Within r2SCAN+D3(BJ), an ultrathin sheet of TiPBr in P3m1 (5 layers thick) is found to have a calculated band-gap energy of 0.00 eV.

Within RPBE, LiSbSe<sub>2</sub> in Cm is found to have a calculated band-gap energy of 0.19 eV.

Within PBE+D3(BJ), a (10-10) slab of LuF<sub>3</sub> (lutetium trifluoride) in P-3m1 (16.5 Å thick film) is found to have a calculated smallest direct gap of 6.747 eV.

Within r²SCAN, zinc-blende AlP in F-43m is found to have a calculated smallest direct gap of 3.965 eV. As measured, it has a smallest direct gap of 3.62 eV (zincblende, 298 K).

Mg4Zn3O7 in C2/m was studied in HSE03, where its calculated largest eigenvalue gap in the neighborhood of the Fermi level equals 3.583 eV and its calculated ε(lowest unoccupied) − ε(highest occupied) equals 3.583 eV.

A (010) slab of orthorhombic platinum silicide in Pnma (3.6 Å thick film) was studied in RPBE, where its work function Φ equals 4.91 eV. In the lab, PtSi (Pnma) shows a work function of 5.4 eV (300 K).

Within rev-vdW-DF2, a sheet of CrPS4 in C2/m (2 layers) is found to have an ionization energy of 5.84 eV.

F incorporated on the O sublattice (site 2 of 3) in ordered Ba0.5Sr0.5HfO3 in Imm2 (4.17% F-doped) was studied in vdW-DF-C09, where its calculated largest eigenvalue gap in the neighborhood of the Fermi level equals 3.825 eV and its calculated ε(lowest unoccupied) − ε(highest occupied) equals 0.000 eV.

Ge<sub>3</sub>SnSi<sub>2</sub>N<sub>8</sub> in Pm was studied in PET-OMat-S+D3(BJ) (machine-learned potential), where its formation enthalpy equals -0.42 eV/atom.

Within PBEsol, GeSi<sub>3</sub>O<sub>8</sub> in Immm is found to have a V/N of 8.2 A^3/atom.

The v<sub>Pd</sub><sup>0</sup> defect (next to 12 Pd) in PtPd<sub>4</sub> in R-3m (supercell of 35 atoms) was studied in PBEsol (remark: doubtful), where its mean density of states in a window of roughly ±0.4 eV centred on E<sub>F</sub> equals 1.569 states/eV per atom.

A (110) slab of NbAs (niobium arsenide) in I4<sub>1</sub>md (7.3 Å thick film) was studied in PBEsol, where its surface formation energy equals 2.16 J/m^2.

In<sub>2</sub>Ga<sub>2</sub>Sb<sub>3</sub>P in R3m was studied in PBE (remark: doubtful: the cell and its end members may not have kept one structure), where its enthalpy of mixing ΔH<sub>mix</sub> from the R3m end members InGaP<sub>2</sub> and InGaSb<sub>2</sub> equals 16.98 meV atom⁻¹.

Hf2ZrS4Te2 in C2/m was studied in PET-OMAD-S+D3(BJ) (machine-learned potential), where its arithmetic mean of the Voigt and Reuss shear moduli equals 28.71 GPa, its modulus of elasticity (Hill average) equals 69.44 GPa, its maximum phonon frequency at Γ (simulation cell) equals 312.1 cm^-1, its Hill-averaged Poisson ratio equals 0.209, its v<sub>L</sub> (polycrystal) equals 3.428 km/s and its polycrystalline shear wave velocity equals 2.078 km/s.

Within PBE+D3(BJ), an ultrathin sheet of 2H-WSSe (3 layers thick) is found to have a reciprocal of the direction-averaged inverse hole effective mass of 1.006 m_0.

Within PBE, rock-salt SnP in Fm-3m is found to have a formation enthalpy of -0.02 eV/atom.

Within PBE, WC-type molybdenum mononitride is found to have a V/N of 10.2 A^3/atom. Experimentally, MoN (P63mc) has a volume of 10.01 Å³/atom (diffraction).

Within revPBE, zinc-blende cadmium selenide is found to have a V/N of 30.5 A^3/atom. When CdSe (P63mc) is measured, the volume is 28.05 Å³/atom (diffraction).

The v<sub>Sb</sub><sup>0</sup> defect (site 1 of 2) in Sb<sub>4</sub>Se<sub>3</sub>Te<sub>3</sub> in P-1 (30-atom simulation cell, with respect to the elemental phases) was studied in PET-OMAD-S (machine-learned potential) (remark: doubtful: it includes the strain energy of another functional's geometry), where its defect formation enthalpy ΔH<sub>f</sub> equals 1.24 eV.

Within PBEsol, a (001) slab of TiGe<sub>2</sub>O<sub>6</sub> in C2 (11.6 Å thick film) is found to have a mean NN distance of 1.744 Å, a geometric slab thickness excluding atomic radii of 9.312 Å and a shortest interatomic distance d<sub>min</sub> of 1.720 Å.

The v<sub>Si</sub><sup>0</sup> defect (site 2 of 5) in Si<sub>5</sub>Ge<sub>3</sub> in P1 (supercell of 32 atoms, under germanium-rich conditions) was studied in PBEsol, where its defect formation enthalpy ΔH<sub>f</sub> equals 3.01 eV.

Within r2SCAN+rVV10, ZrMoSe<sub>2</sub>Te<sub>2</sub> in Pm is found to have a calculated band-gap energy of 0.00 eV.

A (110) slab of MnPtAs in F-43m (10.5 Å thick film) was studied in PBEsol, where its mean NN distance equals 2.522 Å, its geometric slab thickness excluding atomic radii equals 8.554 Å and its shortest interatomic distance d<sub>min</sub> equals 2.471 Å.

Mo<sub>2</sub>S<sub>3</sub>Te in Cm was studied in LDA (remark: doubtful: it includes the strain energy of another functional's geometry), where its formation enthalpy equals -0.87 eV/atom.

The v<sub>S</sub><sup>0</sup> defect in Sn<sub>2</sub>SSe<sub>2</sub>Te in P3m1 (24-atom simulation cell, with respect to the elemental phases) was studied in PBE+D3(BJ), where its defect formation enthalpy ΔH<sub>f</sub> equals 0.91 eV.

A (001) slab of alpha-cristobalite germanium oxide in P4<sub>1</sub>2<sub>1</sub>2 (11.0 Å thick film) was studied in HSE06@PBE, where its conduction band minimum below the vacuum level equals 5.84 eV.

Within PET-MAD-S 1.6 (machine-learned potential), a sheet of TiPtSeS2Te is found to have an alloy formation energy referenced to the corresponding TiPtSe<sub>3</sub>Te and TiPtS<sub>3</sub>Te sheets of -17.20 meV atom⁻¹.

The Bi<sub>Mo</sub> defect in WMoS<sub>4</sub> in P-3m1 (1 of 8 replaced) was studied in PBE+D3(BJ) (remark: doubtful), where its total spin moment per cell equals 0.964 μB.

NiPd in P-3m1 was studied in PBEsol, where its mean density of states in a window of roughly ±0.4 eV centred on E<sub>F</sub> equals 1.556 states/eV per atom, its near-E<sub>F</sub> spin polarization equals -49.86 % and its largest on-site spin moment equals 0.807 μB.

The v<sub>Te</sub><sup>0</sup> defect in a sheet of GaTe (gallium(II) telluride) (+2.4% in-plane biaxial strain, 36-atom supercell) was studied in PBE (remark: doubtful), where its conduction band minimum below the vacuum level equals 4.57 eV.

The v<sub>Ga</sub><sup>0</sup> defect in GaAl<sub>2</sub>Sb<sub>3</sub> in Cm (supercell of 36 atoms) was studied in PBEsol, where its mean radial shift ⟨Δr⟩ of the defect's first neighbours (negative if inward) equals -0.315 Å and its max. displacement of host atoms equals 0.382 Å.

A (110) slab of CoNi<sub>2</sub>Cu<sub>2</sub> in I4/mmm (6.9 Å thick film) was studied in PBEsol, where its mean NN distance equals 2.389 Å, its geometric slab thickness excluding atomic radii equals 5.240 Å and its shortest interatomic distance d<sub>min</sub> equals 2.301 Å.